Computed values

compound, symmetry, system, experimental value, method, remark, result
K2MoOBr5, I4mm, -, -, DFT (LDA), -, largest atomic spin magnetic moment 0.813 μB
potassium hexafluororuthenate(V) (KRuF6), P312, -, -, DFT (r2SCAN), -, largest atomic spin magnetic moment 1.843 μB
FeO, Cmcm, -, "FeO (Fm-3m): ordered moment = 4.03 μB (for Fe, for the composition Fe₀.₉₉O, at 8 K, by neutron diffraction, on a powder)", hybrid DFT (HSE06), -, largest atomic spin magnetic moment 3.600 μB
LiCeS2, R-3m, -, -, HSE03, -, largest atomic spin magnetic moment 0.980 μB
Cu2FeCl4, I-42m, -, -, LDA+U, -, largest atomic spin magnetic moment 3.691 μB
wolframite-type NiMoO4, P2/c, +2% biaxial strain in the (010) plane, "unstrained NiMoO4 (C2/m): ordered moment = 1.62 μB (for Ni, 1.5 K, neutron powder diffraction)", optB88-vdW, not the ground state, largest atomic spin magnetic moment 1.528 μB
nickel tungsten oxide (NiWO4), P2/c, -3% isotropic strain within the (100) plane, "unstrained NiWO4 (P2/c): ordered moment = 2.25 μB (single crystal, for Ni, single-crystal neutron diffraction)", DFT-PBEsol, not the ground state, largest atomic spin magnetic moment 1.516 μB; ΔE vs. the undeformed cell 16.90 meV/atom; mean in-plane stress σ∥ (positive = tensile) -8.718 GPa
ilmenite-type sodium manganese trichloride, -, +3% isotropic strain within the (11-20) plane, -, DFT (r2SCAN), -, largest atomic spin magnetic moment 4.574 μB; ΔE vs. the undeformed cell 5.882 meV/atom; mean in-plane stress σ∥ (positive = tensile) 1.314 GPa
MgMn3SeSTe2, Pm, fixed MgCd3SeSTe2 cell, -, DFT (r2SCAN), -, largest atomic spin magnetic moment 4.575 μB
NbPd2Cu, P4/mmm, -, -, TPSS, "doubtful: a missing or small moment may come from starting with too little spin, or none", largest atomic spin magnetic moment 0.001 μB
PrOF, P4/nmm, -, -, PBEsol+SOC, -, largest atomic spin magnetic moment 1.835 μB; maximum absolute local orbital moment 1.482 μB
VPd3, Pm-3m, -, -, DFT (r2SCAN), not the ground state, largest atomic spin magnetic moment 1.694 μB
orthorhombic CuGeO3, Pmma, -1% uniaxial strain along [010], -, DFT (r2SCAN), not the ground state, largest atomic spin magnetic moment 0.687 μB
HfCrSi2C4, P3m1, on the lattice of HfTaSi2C4, -, rMS-RPBEl, -, largest atomic spin magnetic moment 2.212 μB
Cs2MoF5, P4/mmm, -, -, r²SCAN+D3(BJ)-ATM, not the ground state, largest atomic spin magnetic moment 1.942 μB
BeMn2O3, Imm2, fixed BeZn2O3 cell, -, hybrid DFT (HSE06), -, largest atomic spin magnetic moment 4.170 μB
Ag2AuCoO4, Pm, on the lattice of Na2AuCoO4, -, r²SCANh, -, largest atomic spin magnetic moment 1.706 μB
Mn4Pd4BiSb3, P-43m, -, -, DFT-PBEsol, -, "largest atomic spin magnetic moment 3.983 μB; ν (Hill average) 0.400; polycrystalline longitudinal elastic wave velocity vl 3.975 km s⁻¹; speed of sound (shear waves, polycrystal) 1.624 km s⁻¹; θD from the mean sound velocity 203.3 K"
MgMnC2O6, R-3, -1.5% isotropic strain within the (10-10) plane, -, DFT (LDA), -, largest atomic spin magnetic moment 4.810 μB
AgMnInTe3, P1, -3% isotropic strain within the (100) plane, -, r²SCAN+rVV10, -, largest atomic spin magnetic moment 4.428 μB
LaOsH6, R-3m, -, -, DFT-PBEsol, doubtful: the result may have an error that comes from the set-up or the analysis, largest atomic spin magnetic moment 0.290 μB
MgVCl6, R-3, fixed MgCrCl6 cell, -, hybrid DFT (HSE06), -, largest atomic spin magnetic moment 1.064 μB
NaLi2MoF6, R-3, -, -, optB88-vdW, -, largest atomic spin magnetic moment 2.538 μB
stannite copper manganese tin sulfide, -, +1.5% isotropic strain within the (110) plane, "unstrained Cu2MnSnS4 (I-42m): ordered moment = 4.28 μB (single crystal, for Mn, 2 K, single-crystal neutron diffraction)", r²SCAN+rVV10, -, largest atomic spin magnetic moment 4.303 μB; ΔE vs. the undeformed cell 3.500 meV/atom; mean in-plane stress σ∥ (positive = tensile) 1.858 GPa